Computed values

HSE06 predicts that Ag4 Cd1 Ge2 S7 (Cc) has a computed band gap E_g of 1.9 eV.

DD-r2SCANH with spin-orbit coupling predicts that As1 Fe3 Ga1 Ta2 (R3m) has a computed band gap E_g of 0.9 eV.

r2SCAN gives Fe2 Hf1 Ti1 (P4/mmm) a computed band gap E_g of 0.0 eV.

r2SCAN+D4 predicts that As2 Hg4 Ra5 (P-3m1) has a computed band gap E_g of 0.0 eV.

r2SCAN predicts that Ba2 F4 S1 Zn1 (Amm2) has a computed band gap E_g of 3.7 eV.

In experiments on O6 Sb2 W1 (P-1), the band gap is 2.38 eV (nanostructure, UV-vis absorption edge of a suspension). r2SCANh predicts that O6 Sb2 W1 (P1) has a computed band gap E_g of 2.6 eV.

HSE06 predicts that B6 Ba2 O12 Sn1 (R-3) has a computed band gap E_g of 4.5 eV.

HSE06+D3 predicts that Al2 Ga1 Te3 (C2/m) has a computed band gap E_g of 1.0 eV.

HSE06 predicts that Ba5 Mg1 Mo2 O15 Sc2 (R-3m) has a computed band gap E_g of 3.3 eV.

r2SCAN+rVV10 gives lutetium oxyselenide (P-3m1) a computed band gap E_g of 2.5 eV.

HSE06+D3 gives Mn1 Sb2 Sn1 (I-42d) a computed band gap E_g of 1.2 eV.

r2SCAN predicts that As2 K1 Si10 Ta1 Ti5 (Imm2) has a computed band gap E_g of 0.0 eV.